Q: What does DFT-PBEsol give for a neutral Ge vacancy (site 2 of 2) in Ge3N4 (space group P31c) (28-atom cell, N-rich) (remark: doubtful: it includes the strain energy of another functional's geometry)?
A: The defect formation energy is 9.24 eV.

Q: What does PBE+D3(BJ) give for a sheet of CuSnO2 (space group P4mm, #99) (layer count 1)?
A: The workfunction is 5.05 eV.

Task: estimate the rev-vdW-DF2 result for the neutral Ga vacancy in In3GaSe2S2 (space group R3m, #160) (biaxial ε∥ = +2.4%, (0001) plane in the ordered lattice's basis, cell size 32 atoms).
Answer: mean outward relaxation of the nearest neighbours around the defect 0.303 angstrom and maximum displacement of a host atom from its unrelaxed position 1.229 angstrom

Q: What does DFT-PBEsol give for a (10-10) slab of palladium silicide (Pd2Si) (space group P-62m, #189) (film thickness 5.6 Å)?
A: The specific surface energy is 1.77 J/m2.

Q: What does DFT (LDA) give for orthorhombic MnCoSi (space group Pnma, #62)?
A: The total magnetic moment per atom is 1.02 μB/atom.

Task: estimate the DFT (r2SCAN) result for Cs2CdHgCl6 (space group Fm-3m, #225).
Answer: CBM effective mass 0.22 m_e

Q: What does rev-vdW-DF2 give for MoWReS6 (space group Cm, #8)?
A: The calculated Eg is 0.00 eV.

Q: What does DFT (r2SCAN) give for RuNiCu(110) surface (space group I4mm, #107) (film thickness 3.7 Å)?
A: The N(E) within ~0.2 eV of EF is 1.407 states/eV per atom.

Task: estimate the PET-OMAD-S (machine-learned potential) result for In2AsSb (space group P3m1).
Answer: volume per atom 31.4 Å³ per atom

Task: estimate the DFT-PBEsol result for rh-indium oxide(0001) surface (film thickness 9.7 Å).
Answer: calculated Eg 1.45 eV
Experimentally, bulk In2O3 (corundum (α), R-3c) has an optical gap of 3.7 eV.

Q: What does DFT-PBEsol give for the (100) surface of NiAgIn4 (space group I422) (6.7 Å film)?
A: The nearest-neighbor distance averaged over all atoms is 2.627 angstrom, the film thickness t from the outermost nuclear positions is 5.555 angstrom and the shortest interatomic distance is 2.591 angstrom.

Task: estimate the PET-OMAD-S (machine-learned potential) result for Ca2SbCl (space group P3m1, #156).
Answer: volume per atom 32.8 Å³ per atom

Q: What does r²SCAN+D3(BJ) give for a sheet of tetradymite-type Sb2SeTe2 (layer count 1)?
A: The ionisation energy is 5.01 eV.

Q: What does DFT (r2SCAN) give for Sc-site Lu in ScAl3O6 (space group R3, #146) (1 out of 4)?
A: The calculated largest gap near EF is 5.585 eV and the calculated energy gap between occupied and unoccupied states is 5.585 eV.

Task: estimate the DFT-PBE result for the (11-20) surface of In2AlAs3 (space group P3m1) (8.4 Å film).
Answer: conduction band minimum below the vacuum level 3.90 eV

Task: estimate the revPBE result for anatase-type zirconia(110) surface (film thickness 5.7 Å).
Answer: conduction band minimum below the vacuum level 2.82 eV
When ZrO2 (phase not stated) is measured, the electron affinity is 2.4 eV.

Q: What does DFT-PBEsol give for hexagonal close-packed ruthenium(0001) surface (film thickness 4.3 Å)?
A: The workfunction is 5.22 eV.
Experiment gives it a work function of 5.4 eV (hcp, single crystal, (0001) face).

Task: estimate the DFT (r2SCAN) result for alumina (Al2O3) (space group R-3, #148).
Answer: volume per atom 8.9 Å³ per atom
Experiment gives Al2O3 (R-3c) a volume of 8.47 Å³/atom (diffraction).

Q: What does DFT-PBEsol give for LiAgCl2(11-20) surface (space group R-3m, #166) (film thickness 7.4 Å)?
A: The calculated minimum direct band gap is 2.595 eV.

Task: estimate the DFT-PBEsol result for RuIr(11-20) surface (space group P-6m2, #187) (film thickness 5.4 Å).
Answer: specific surface energy 3.71 J/m2

Q: What does HSE06@PBE give for rocksalt silver chloride (space group Fm-3m, #225)?
A: The calculated largest gap near EF is 2.339 eV and the calculated energy gap between occupied and unoccupied states is 2.339 eV.
Experiment gives it a band gap of 3.25 eV (rock salt, indirect).

Q: What does DFT (r2SCAN) give for Pd2GaSb(100) surface (space group Pmn21, #31) (film thickness 5.6 Å)?
A: The N(E) within ~0.2 eV of EF is 0.541 states/eV per atom.

Q: What does DFT-PBE give for the (100) surface of Ga3Al2P2As3 (space group Imm2) (4.0 Å film)?
A: The specific surface energy is 0.54 J/m2.

Task: estimate the DFT-PBEsol result for the (11-20) surface of InGaAsSb (space group P3m1) (6.4 Å film).
Answer: ionisation energy 5.05 eV

Q: What does DFT-PBEsol give for Al-site Cd in Ga2Al2AsP3 (space group Fmm2, #42) (1 out of 8)?
A: The calculated largest gap near EF is 1.108 eV and the calculated energy gap between occupied and unoccupied states is 0.000 eV.

Task: estimate the DFT-PBE result for CsCl-type ScAg.
Answer: volume per atom 20.3 Å³ per atom
In the lab, it shows a volume of 19.86 Å³/atom (diffraction).

Task: estimate the DFT-PBEsol result for the neutral Ge vacancy (4-fold site) in Ge5SiN8 (space group R-3m, #166) (supercell of 28 atoms).
Answer: mean outward relaxation of the nearest neighbours around the defect 0.151 angstrom and maximum displacement of a host atom from its unrelaxed position 0.179 angstrom

Q: What does rev-vdW-DF2 give for Ge2BiSbTe5 (space group R3m, #160)?
A: The lattice parameter a is 4.260 angstrom and the lattice parameter c is 53.77 angstrom.

Task: estimate the DFT (r2SCAN) result for Al2InGa3P6 (space group Cm, #8).
Answer: formation energy from the elements -0.36 eV atom⁻¹

Task: estimate the AM05 result for CuAgBr2 (space group P-4m2, #115).
Answer: volume per atom 26.1 Å³ per atom

Task: estimate the DFT-PBEsol result for Se-site P in GeSb2Se2Te2 (space group R-3m, #166) (1 out of 8).
Answer: lattice parameter a 4.082 angstrom, lattice parameter c 37.81 angstrom, average of the 6 shortest interatomic distances from the doping site 2.815 angstrom and volume change per atom -1.107 %

Task: estimate the DFT-PBEsol result for O substituting for P (next to 4 In) in In2GaP3 (space group I-4m2) (1 in 15).
Answer: lattice parameter a 4.000 angstrom, lattice parameter c 17.20 angstrom, average of the 4 shortest interatomic distances from the doping site 2.264 angstrom and volume change per atom -2.483 %